Crystal  Space group  Functional  Result  measured
tetragonal intermetallic La₂MgAg₄Al₃  P-4m2, no. 115  r2SCAN meta-GGA  principal component of the electric field gradient at the lanthanum site 6.23 ×10²¹ V/m²; EFG asymmetry (La) 0.23; absolute value of the nuclear quadrupole coupling constant of lanthanum 31.1 MHz; highest La NQR frequency 6.62 MHz; principal component of the electric field gradient at the magnesium site 0.91 ×10²¹ V/m²; EFG asymmetry (Mg) 0.00  -
TaNi2Se6  C2/m  r2SCAN+rVV10  saturation magnetization 0.057 T; P(EF) 64 %  -
half-Heusler MnPdSb  -  r2SCAN meta-GGA  mean atomic volume 19.9 Å³ per atom  volume 20.16 Å³/atom (diffraction)
monoclinic FeVTe₃ (iron vanadium telluride)  P2₁/m, no. 11  r2SCAN+rVV10  magnetic moment 0.00 μ_B/atom  -
hexagonal intermetallic Sc₅MgSn₃  P6₃/mcm, no. 193  r2SCAN meta-GGA  mean atomic volume 22.5 Å³ per atom  -
tetragonal ordered SrMg₀.₅Zn₀.₅Bi₂  I-4m2, no. 119  r2SCAN+rVV10  ħω_p (intraband, unscreened) 4.00 eV; minimum unscreened plasma energy over polarizations 0.53 eV; lowest-energy plasmon 1.66 eV; transparency bandwidth above the plasmon resonance 0.00 eV; solar absorptance αs (opaque) 51 %; VLT (10 nm film) 39 %  -
tetragonal intermetallic Ti₅NiIr₄  P4/mmm, no. 123  r2SCAN meta-GGA  E_form -0.81 eV per atom  -
trigonal TlAlIrO₆ (thallium aluminum iridium oxide)  P-31c, no. 163  r2SCAN meta-GGA  mean atomic volume 11.5 Å³ per atom  -
trigonal ZrTiCSe  P-3m1, no. 164  r2SCAN meta-GGA  Zr 4d PDOS per atom integrated over occupied states 3.0; band center ε_4d − EF of occupied Zr states -3.53 eV; Ti 3d PDOS per atom integrated over occupied states 2.8; band center ε_3d − EF of occupied Ti states -2.74 eV; C 2p PDOS per atom integrated over occupied states 3.4; band center ε_2p − EF of occupied C states -3.45 eV  -
monoclinic BaGaUO₅ (barium gallium uranium oxide)  C2/c, no. 15  r2SCAN+U  average atomic basin volume of barium from Bader analysis 24.9 Å3; average atomic basin volume of gallium from Bader analysis 9.5 Å3; average atomic basin volume of uranium from Bader analysis 15.4 Å3; average atomic basin volume of oxygen from Bader analysis 16.2 Å3  -
monoclinic intermetallic BaLaAu₂  P2₁/m, no. 11  r2SCAN meta-GGA  real permittivity ε′ at 633 nm -5.6; imaginary part of the dielectric function at 633 nm 11  -
BaCuZn2  R-3m  r2SCAN meta-GGA  CIELAB lightness L* 85; CIE a* -6; colour coordinate b* 24; C* 25  -
orthorhombic Bi(SH)S  Pnma, no. 62  r2SCAN+rVV10  computed direct band gap with SOC 1.62 eV  -
monoclinic K₅SnSb₃ (potassium tin antimonide)  P2₁/c, no. 14  r2SCAN+rVV10  average atomic basin volume of potassium from Bader analysis 25.2 Å3; average atomic basin volume of tin from Bader analysis 29.8 Å3; average atomic basin volume of antimony from Bader analysis 60.9 Å3  -
Rb2CrF6  Fm-3m  r2SCAN+U  mean atomic volume 17.0 Å³ per atom  volume 17.20 Å³/atom (diffraction)
triclinic C₁₀H₁₃NO₅  P-1, no. 2  r2SCAN+rVV10  computed energy gap 2.70 eV  -
rhombohedral FrBS₂  R-3c, no. 167  r2SCAN+rVV10  principal component of the electric field gradient at the francium site 4.61 ×10²¹ V/m²; EFG asymmetry (Fr) 0.97; principal component of the electric field gradient at the boron site 2.35 ×10²¹ V/m²; EFG asymmetry (B) 0.39; absolute value of the nuclear quadrupole coupling constant of boron 2.31 MHz; highest B NQR frequency 1.18 MHz  -
orthorhombic LiInBr₂ (lithium indium bromide)  Pnma, no. 62  r2SCAN+rVV10  E_form -1.18 eV per atom  -
triclinic Eu₃NbO₇ (europium niobium oxide)  P-1, no. 2  r2SCAN meta-GGA  shortest Nb–O distance 1.96 angstrom; shortest Eu–O distance 2.19 angstrom  -
ScPd7Te2  I4/mmm  r2SCAN meta-GGA  CIELAB lightness L* 81; CIE a* 0.00; colour coordinate b* 5; C* 5  -
orthorhombic intermetallic RhCu₃Al₆  Pnnm, no. 58  r2SCAN meta-GGA  absorption cross section per unit volume of a small sphere in water from 400 to 700 nm 13 μm²/μm³; absorption cross section per unit volume of a small sphere in water from 700 to 1350 nm 5.6 μm²/μm³  -
tetragonal TlInGa₂I₈ (thallium indium gallium iodide)  I-4m2, no. 119  r2SCAN+rVV10  average atomic basin volume of thallium from Bader analysis 31.2 Å3; average atomic basin volume of indium from Bader analysis 29.7 Å3; average atomic basin volume of gallium from Bader analysis 15.4 Å3; average atomic basin volume of iodine from Bader analysis 51.7 Å3  -
trigonal KCoS₂ (potassium cobalt sulfide)  P-3m1, no. 164  r2SCAN + spin-orbit coupling  valence-band spin splitting 0.00 meV; linear-in-k valence-band spin-splitting parameter 0.00 eV Å; energy separation of the spin-split conduction bands 0.00 meV; conduction band spin splitting parameter αc 0.00 eV Å  -
Ba2Mg  P4/mmm  r2SCAN meta-GGA  E_form -0.03 eV per atom  -